First-principles data

Ti₃Ga (#63)
functional: HSE
computed VBM–CBM gap: 0.00 eV

NbMn2Ga (Fm-3m), on the lattice of MoMn2Ga
functional: r²SCAN
computed VBM–CBM gap: 0.00 eV

VCrMnGe (#216)
functional: SOGGA
remark: doubtful
computed VBM–CBM gap: 0.00 eV

Sr₃Mg₃In₂Ga (#189), same cell size and shape as Ca₃Mg₃In₂Ga
functional: HSE
computed VBM–CBM gap: 0.00 eV

AuNi2InSb (P3m1)
functional: HSE
computed VBM–CBM gap: 0.00 eV

In₄NP₃ (#156)
functional: HSE
computed VBM–CBM gap: 0.00 eV

La₂Cu₂O₅ (#55), +1.2% (001) biaxial strain
functional: HSE12s+SOC
computed VBM–CBM gap: 0.00 eV

Cs2MgCdP2 (P-4m2)
functional: LDA (VWN)
computed VBM–CBM gap: 0.69 eV

C3Br5AuClN (P21/m)
functional: LDA
remark: doubtful: the cell's symmetry or starting geometry may have kept it from a lower structure
computed VBM–CBM gap: 2.41 eV

Mn₃S₂Se (#186)
functional: LDA
computed VBM–CBM gap: 0.00 eV

NiAuPd3In (P-6m2)
functional: LDA
computed VBM–CBM gap: 0.00 eV

MgV₂O₄ (#141), under 5 GPa pressure
functional: PBEsol+DMFT
computed VBM–CBM gap: 0.00 eV

SrAg3Al2 (P6/mmm), +3% uniaxial strain along [0001]
functional: HSE
computed VBM–CBM gap: 0.00 eV

CoAsS (cobalt arsenide sulfide) (#10)
functional: r²SCAN
computed VBM–CBM gap: 0.00 eV
observed: CoAsS (cobaltite, Pca21): band gap = 0.6 eV (298 K)

Ba2WAuO6 (C2/m)
functional: HSE
computed VBM–CBM gap: 0.00 eV

CrRhNi2 (F222)
functional: mBEEF
computed VBM–CBM gap: 0.00 eV

Zr₃Ni₂Cu (#65)
functional: vdW-DF3-opt2
computed VBM–CBM gap: 0.00 eV

rutile magnesium difluoride, +2% (110) biaxial strain
functional: DD-r2SCANH
computed VBM–CBM gap: 13.40 eV
observed: unstrained MgF2 (P42/mnm): band gap = 12.4 eV (reflectance)

Cu₂B₂S₃Se (#7), +1.5% uniaxial deformation along [100]
functional: HSE
computed VBM–CBM gap: 2.63 eV

Ga₅P₂AsSb₂ (#44)
functional: HLE17
computed VBM–CBM gap: 0.40 eV

AgZnPS2O2 (C2)
functional: GW (G0W0@r2SCAN)
computed VBM–CBM gap: 3.64 eV

HfTa₄MoSi₄ (#83)
functional: BEEF-vdW
computed VBM–CBM gap: 0.00 eV

p-chloranil (C₆Cl₄O₂), +3% (001) biaxial strain
functional: rev-vdW-DF2
computed VBM–CBM gap: 1.53 eV

Ir3Ge4 (R-3m)
functional: vdW-DF-cx
computed VBM–CBM gap: 0.00 eV